According to DFT-r2SCAN, Se substituting for S in V2CS (space group R-3m) (1 in 7) has a density of states within about 0.4 eV of the Fermi level of 0.664 states/eV per atom. According to BEEF-vdW, the (10-11) facet of Pt2CuIn4 (space group R-3m) (7.4 Å film) has a density of states within about 0.2 eV of the Fermi level of 0.427 states/eV per atom. According to DFT-r2SCAN, substitutional Se on the O site (site 4 of 4) in YScNb2O8 (space group C2) (1 in 16) has a lattice constant a of 7.205 Å, a lattice constant b of 10.99 Å, a lattice constant c of 5.154 Å, a mean distance from the doped site to its nearest neighbour of 2.483 Å and a change in volume per atom of 7.115 %. According to AM05, the (100) surface of B19 TiAu (space group Pmma) (4.6 Å film) has a magnetic moment of 0.67 μB/atom. When GaS (3-layer polytype, R-3m) is measured, the band gap is 2.55 eV (film, room-temperature photoluminescence). At the B3LYP level, substitutional Re on the Ga site in gallium(II) sulfide (space group R-3m) (1 in 14) shows a calculated widest gap near the Fermi level of 1.991 eV and a calculated gap between filled and empty levels of 1.991 eV. At the DFT-r2SCAN level, La substituting for Ac in K2AcBiSe4 (space group P2/m) (1 in 4) shows a substitution energy of -0.05 eV. At the DFT-HSE06 level, the (110) facet of La3AuZn2 (space group P4/mmm) (10.5 Å film) shows a calculated band gap of 0.00 eV. According to DFT (LDA), the (001) surface of PtCu4 (space group I4/m) (7.4 Å film) (remark: doubtful: the k-mesh, or the interpolation on it, may be too coarse) has a work function of 5.14 eV.